Calculated properties

Y2C electride | BLYP | lattice constant a: 3.650 Å | lattice constant c: 18.520 Å; vs measured: a = 3.616, c = 17.965 Å
zinc-blende AlAs in F-43m | r2SCAN meta-GGA | isotropic shear modulus: 45.0 GPa | Young's modulus of a randomly oriented polycrystal: 113 GPa | isotropic Poisson's ratio: 0.252 | C11: 117 GPa | C12: 55.4 GPa | C13: 55.4 GPa; vs measured: shear modulus 44 GPa, Young's modulus 116 GPa, Poisson's ratio 0.26 (zincblende), C11 119.3 GPa (zinc blende, 300 K), C12 57.2 GPa (zinc blende, 300 K)